First-principles data

Q: What does DFT (LDA) give for BC8 Si?
A: The volume is 18 Å³/atom.
Experimentally, it has a volume of 18.26 Å³/atom (diffraction).

Q: What does PET-OMat-S (machine-learned potential) give for AlB2-type VB₂ in P6/mmm (-2.4% biaxial strain in the (0001) plane)?
A: The lowest optical phonon at the zone centre (negative if imaginary) is 476.0 cm⁻¹.

Task: estimate the PET-OMat-S (machine-learned potential) result for ZrIrAs in P4₂/mmc.
Answer: energy relative to the F-43m order 302.8 meV/atom

Task: estimate the optB86b-vdW result for CSe2 in P42/mnm (at 4 GPa).
Answer: computed band gap 1.3 eV